Computed values

According to HSE, AlVO4 (aluminium orthovanadate) (P3121) has a formation energy per atom of -2.73 eV atom⁻¹.

At the r²SCAN+rVV10 level, Bi2Se (P-3m1) shows a crystal density of 8.67 g/cm³, a ΔE vs. competing phases of 6 meV per atom, a cohesive energy of 2.84 eV atom⁻¹ and a DOS at the Fermi level of 0.05 per eV per atom.

At the r²SCAN level, CaB2H8 (C222) shows a crystal density of 1.32 g/cm³, a ΔE vs. competing phases of 242 meV per atom and a cohesive energy of 3.17 eV atom⁻¹. In the lab, CaB2H8 (phase not stated) shows a density of 1.069 g/cm³.

According to r²SCAN, YNiO3 (yttrium nickelate) (Pnma) has a net magnetization of 0.20 μB per atom.

According to r²SCAN, the (11-1) surface of Bi2Te2O7 (C2/m) has an ionization energy of 5.54 eV.

According to r²SCAN, beta-cristobalite aluminium orthophosphate (F-43m) has a volume of 17.5 Å3/atom. Experiment gives AlPO4 (P3121) a volume of 12.89 Å³/atom (diffraction).

According to r²SCAN, Y2CrMnC4 (Pmn21) has a crystal density of 5.77 g/cm³, a ΔE vs. competing phases of 190 meV per atom, a cohesive energy of 5.83 eV atom⁻¹ and a DOS at the Fermi level of 0.34 per eV per atom.

According to r²SCAN, Mn3Au (P63/mmc) has a volume of 15.6 Å3/atom.